HfTiSe3 (R-3) | r²SCAN+rVV10 | formation enthalpy: -1.44 eV per atom
AcS2 (P4/mbm) | r²SCAN | magnetization M: 0.00 μB per atom
Be3Te8SeO16F12 (Pm) | vdW-DF-cx | magnetization M: 0.00 μB per atom
Hf3V2O8 (P2/c) | HSE | maximum local magnetic moment: 2.10 Bohr magnetons | saturation magnetization: 0.00 T | FM stabilisation energy against the most favourable competing order: -300 meV per magnetic atom
ZnScInSe4 (C2/c) | r²SCAN+rVV10 | volume: 25.6 Å^3/atom
Sc3HfFePd3Sb4 (R3m) | r²SCAN+rVV10 (remark: the magnetic order is undecided) | maximum local magnetic moment: 1.77 Bohr magnetons | saturation magnetization: 0.05 T | absolute value of the spin polarization at EF: 97 % | FM stabilisation energy against the most favourable competing order: 1 meV per magnetic atom
NbO2 (I4/mmm) | GGA-PBEsol | volume: 19.1 Å^3/atom; vs measured: NbO2 (I41/a): volume 11.72 Å³/atom (diffraction)
Cs2Au2CdBi2 (C2/m) | HSE | theoretical smallest valence-to-conduction band separation at the same k-point: 1.98 eV | bandgap calculated with spin–orbit coupling (SOC): 1.44 eV
Cs2TlCuMn2Te4 (P42/nnm) | r²SCAN+rVV10 | formation enthalpy: -0.64 eV per atom
MgB2C6 (P21/c) | r²SCAN | B0: 155 GPa
SrYGaTe4 (P4122) | r²SCAN | volume: 35.5 Å^3/atom
Fe3Pd2Pt (Cmmm) | r²SCAN | magnetic anisotropy field μ₀H_K calculated self-consistently with r²SCAN: 3.4 T | magnetic hardness parameter κ (self-consistent r2SCAN): 1.07 | upper bound on (BH)_max from self-consistent r2SCAN: 443 kJ/m³ | magnetic polarization (J = μ_0M) from r2SCAN: 1.49 T